DFT results

Calculations on the magnesium cobalt germanide Mg2Co5Ge4 (space group Fmmm, #69) with DFT-r2SCAN yield a cell volume per atom of 14.7 Å3/atom.
With DFT-r2SCAN, we obtain for N2PoTh2 (space group I4/mmm, #139) a cell volume per atom of 22.9 Å3/atom.
Calculations on Hf2Nb3Ga4 (space group P21/c) with DFT-r2SCAN yield a cell volume per atom of 17.6 Å3/atom.
With DFT-r2SCAN, we obtain for Ni14IrCu intermetallic (space group Amm2, #38) a cell volume per atom of 10.9 Å3/atom.
With DFT-r2SCAN, we obtain for the yttrium nickel phosphide YNi6P4 (space group P-6m2, #187) a cell volume per atom of 12.2 Å3/atom.
Calculations on YCu8Al4 intermetallic (space group I4/mmm, #139) with DFT-r2SCAN yield a cell volume per atom of 13.9 Å3/atom.
Calculations on Tl3NpV2S6 (space group C2/m) with DFT-r2SCAN yield a cell volume per atom of 22.9 Å3/atom.
Calculations on Ca2Cu intermetallic (space group C2/m, #12) with DFT-r2SCAN yield a cell volume per atom of 30.5 Å3/atom.
With r2SCAN+U, we obtain for MgNiO12P4 (space group C2/c, #15) a cell volume per atom of 11.7 Å3/atom.
With DFT-r2SCAN, we obtain for Y2Co2Ni15 intermetallic (space group R-3m, #166) a cell volume per atom of 12.3 Å3/atom.
Calculations on CaAuIn5 intermetallic (space group P4/mmm, #123) with DFT-r2SCAN yield a cell volume per atom of 24.9 Å3/atom.
With r2SCAN+rVV10, we obtain for Fr3Cu2Cl8 (space group C2/m) a cell volume per atom of 31.5 Å3/atom.
With DFT-r2SCAN, we obtain for UNpNiOs intermetallic (space group F-43m, #216) a cell volume per atom of 16.1 Å3/atom.
Calculations on the titanium palladium arsenide Ti6PdAs2 (space group P-62m, #189) with DFT-r2SCAN yield a cell volume per atom of 16.2 Å3/atom.
With DFT-r2SCAN, we obtain for LiPd5Tl2 intermetallic (space group I4/mmm, #139) a cell volume per atom of 16.4 Å3/atom.
With DFT-r2SCAN, we obtain for Mg3Ag6In2 intermetallic (space group C2/m, #12) a cell volume per atom of 19.1 Å3/atom.
With DFT-r2SCAN, we obtain for GeSbZr (space group P4/nmm, #129) a cell volume per atom of 21.2 Å3/atom.
Calculations on the lanthanum yttrium zirconium arsenide La2YZrAs4 (space group P2/m, #10) with r2SCAN+rVV10 yield a cell volume per atom of 25.4 Å3/atom.
Calculations on the strontium magnesium silicide SrMg5Si2 (space group Immm, #71) with DFT-r2SCAN yield a cell volume per atom of 23.0 Å3/atom.
Calculations on the lanthanum cobalt ruthenium germanide La2CoRuGe2 (space group P-4m2, #115) with DFT-r2SCAN yield a cell volume per atom of 21.3 Å3/atom.
Calculations on the yttrium copper germanide YCu2Ge (space group Cmcm, #63) with DFT-r2SCAN yield a cell volume per atom of 16.8 Å3/atom.
With DFT-r2SCAN, we obtain for Y4PdPt2 intermetallic (space group R-3m, #166) a cell volume per atom of 23.7 Å3/atom.
Calculations on the potassium sodium cobalt oxide KNa2CoO4 (space group I-42m, #121) with r2SCAN+U yield a cell volume per atom of 14.5 Å3/atom.
With DFT-r2SCAN, we obtain for Sr4PdSn intermetallic (space group C2/c, #15) a cell volume per atom of 38.2 Å3/atom.
Calculations on alpha-Rb2Te (space group Pnma) with r2SCAN+rVV10 yield a cell volume per atom of 45.0 Å3/atom.
With r2SCAN+rVV10, we obtain for the potassium zinc indium bromide KZnInBr4 (space group P2_1/m, #11) a cell volume per atom of 31.7 Å3/atom.
With DFT-r2SCAN, we obtain for the lanthanum copper sulfide LaCuS2 (space group Pnma, #62) a cell volume per atom of 23.4 Å3/atom. Measurements on LaCuS2 (P21/c) find a volume of 20.86 Å³/atom (diffraction).
Calculations on the mercury iron neptunium oxide HgFeNpO6 (space group P4_2nm, #102) with r2SCAN+U yield a cell volume per atom of 13.0 Å3/atom.
Calculations on the potassium lithium thorium telluride KLiThTe3 (space group P2_1/m, #11) with r2SCAN+rVV10 yield a cell volume per atom of 35.6 Å3/atom.
Calculations on C10H6Br2Cl2CuF2N2 (space group P2_1/c, #14) with r2SCAN+rVV10 yield a cell volume per atom of 13.2 Å3/atom.
Calculations on C12H11Br4NO2 (space group P2_1, #4) with r2SCAN+rVV10 yield a cell volume per atom of 11.8 Å3/atom.
Calculations on K2ZnBr4 (potassium tetrabromozincate) (space group P2_1/m, #11) with r2SCAN+rVV10 yield a cell volume per atom of 31.9 Å3/atom. Measurements on it find a volume of 33.26 Å³/atom (291 K, diffraction).